PET-OMat-S (machine-learned potential) predicts that orthorhombic MoTaW (Fmm2) (biaxially strained by +1.6% in the (001) plane) has an E(ε) − E(0) of 8.892 meV per atom and an average in-plane stress (tensile positive) of 5.239 GPa.
revPBE gives trigonal Mo$_{3}$N$_{7}$W$_{4}$ (P3m1) (remark: doubtful: it includes the strain energy of another functional's geometry) a total energy with respect to the P-6m2 configuration with 21% unlike-atom pairs of 6.485 meV per atom.
r²SCAN gives tetragonal O$_{2}$PbSnTe (I4mm) an average DOS within approximately ±0.2 eV of the Fermi level of 0.280 states/eV per atom.
LDA predicts that Sb (Pm-3m) has an isotropic Poisson ratio (VRH) of 0.311. Measurements on Sb (R-3m) find a Poisson's ratio of 0.33 (293 K).
PET-OMat-S (machine-learned potential) gives tetragonal ordered Hg$_{0.5}$Zn$_{0.5}$Te (P-4m2) (remark: without LO-TO splitting) a top zone-centre optical mode of 159 1/cm.
SevenNet-0 (machine-learned potential) predicts that YScInAlO6 (R3) (-1.5% uniaxial strain along [1-100]) has an E(ε) − E(0) of 1.534 meV per atom and a longitudinal stress in uniaxial tension (+) or compression (−) of -2.697 GPa.
rev-vdW-DF2 predicts that MoSeTe (P3m1) has a volume per atom of 22.8 Å³ per atom.
r²SCAN gives monoclinic Al$_{2}$LaLuO$_{6}$ (Pm) a m$_{e}$* of 0.57 m_0.
LDA predicts that CsAuF2 (R-3m) (remark: doubtful: it relaxed to a cell whose proportions differ from the given one's by over 8%) has a m$_{e}$* of 0.47 m_0.
SevenNet-0+D3(BJ) (machine-learned potential) predicts that GaAlN2 (R3m) (R3m order with 50% unlike pairs) has a volume per atom of 11.0 Å³ per atom.
PBE+U predicts that orthorhombic BFeO$_{4}$V (Pnma) has a maximum spin magnetic moment on a single atom of 3.740 Bohr magnetons.
PET-OMat-S (machine-learned potential) predicts that tetragonal AgCuSi$_{4}$Zr$_{2}$ (P-4m2) (+0.5% strain applied along the [110] axis) has a volume per atom of 16.4 Å³ per atom.
r²SCAN predicts that fluorite-type H$_{2}$Lu (biaxially strained by -1% in the (001) plane) (remark: without LO-TO splitting) has a top zone-centre optical mode of 1241 1/cm. Experimentally, unstrained H2Lu (Fm-3m) has a highest zone-centre phonon of 1200 cm⁻¹ (powder, Raman spectroscopy).
GGA-PBE predicts that SrSc2NbO6 (R32) has a lattice parameter a of 5.703 angstrom, a unit cell dimension c of 14.01 angstrom, a mass density of 4.624 g/cc and an average distance from each atom to its closest neighbor of 2.016 angstrom.
GGA-PBE gives SnGeSi4 (Cm) (+0.8% uniaxial strain along [100]) an average DOS within approximately ±0.4 eV of the Fermi level of 0.042 states/eV per atom.
SCAN gives trigonal ordered Sn$_{0.125}$Ge$_{0.25}$Si$_{0.625}$ (P3m1) an average DOS within approximately ±0.2 eV of the Fermi level of 0.100 states/eV per atom.
PBE+D3(BJ) gives trigonal ordered SnS$_{1.4}$Se$_{0.6}$ (P3m1) (20% unlike-species pairs, P3m1 ordering) a total energy with respect to the P3m1 configuration with 30% unlike-atom pairs of 0.269 meV per atom.
LDA gives monoclinic LiNbO$_{3}$ (C2/m) a volume per atom of 11.7 Å³ per atom. Experimentally, LiNbO3 (R3c) has a volume of 10.55 Å³/atom (diffraction).
r²SCAN predicts that rhombohedral IK$_{4}$P (R-3m) (remark: without LO-TO splitting) has a top zone-centre optical mode of 220 1/cm.
SevenNet-0 (machine-learned potential) gives orthorhombic HfO$_{9}$Pb$_{3}$Ti$_{2}$ (Cmmm) (remark: without LO-TO splitting) a top zone-centre optical mode of 785 1/cm.
LDA gives tetragonal CuGeO$_{2}$ (P4/nmm) a volume per atom of 13.2 Å³ per atom.
GGA-PBEsol gives CaMgF4 (Pmn21) (remark: doubtful: it includes the strain energy of another functional's geometry) a ΔH$_{f}$ of -3.63 eV per atom.
PBE0 predicts that trigonal Ga$_{3}$InSSe$_{3}$ (P3m1) (uniaxial strain ∥ [0001]: +1.5%, transverse dimensions constant) has a calculated bandgap of 2.44 eV.
GGA-PBE predicts that tetragonal Ba$_{2}$BiO$_{6}$Ta (P4/mmm) (at 12 GPa) has a relative volume change of -8.438 %.
GGA-PBE predicts that tetragonal CuNaO (I4/mmm) (biaxially strained by -1.5% in the (100) plane) has a hole effective mass m$_{h}$* harmonically averaged over directions of 3.637 m_0, an E(ε) − E(0) of 1.974 meV per atom and an average in-plane stress (tensile positive) of -1.224 GPa.
PET-OMat-S (machine-learned potential) predicts that alpha-GeTe (biaxially strained by -1.6% in the (11-20) plane) (remark: without LO-TO splitting) has a top zone-centre optical mode of 142 1/cm. When unstrained GeTe (rhombohedral, R3m) is measured, the highest zone-centre phonon is 122 cm⁻¹ (A1 mode, Raman).
optB88-vdW predicts that rhombohedral HfO$_{3}$Sn (R-3) has a volume per atom of 17.5 Å³ per atom.
rev-vdW-DF2 gives C15 CaPt$_{2}$ (Fd-3m) a wavenumber of the lowest-lying optical phonon at the Brillouin zone centre (negative if imaginary) of 70.57 1/cm.
r²SCAN+D3(BJ) predicts that trigonal Pb$_{2}$Pt (P31m) has an average DOS within approximately ±0.4 eV of the Fermi level of 0.498 states/eV per atom.
LDA gives tetragonal HgNa$_{2}$O$_{2}$ (I4/mmm) (+1.2% [100]/[001] shear strain) (remark: doubtful; without LO-TO splitting) a top zone-centre optical mode of 649 1/cm.
GGA-PBEsol predicts that tetragonal HgMnTe$_{2}$ (P-4m2) has a maximum spin magnetic moment on a single atom of 4.133 Bohr magnetons.
GGA-PBE predicts that trigonal ordered Ge$_{0.125}$Si$_{0.875}$C (P3m1) (-2.25% strain applied along the [0001] axis) has a lattice parameter a of 3.120 angstrom, a unit cell dimension c of 19.94 angstrom, a mass density of 3.608 g/cc, an average distance from each atom to its closest neighbor of 1.877 angstrom, a shortest Si–neighbor distance in the first coordination shell of 1.866 angstrom and a longest Si–neighbour distance in the first coordination sphere of 1.900 angstrom.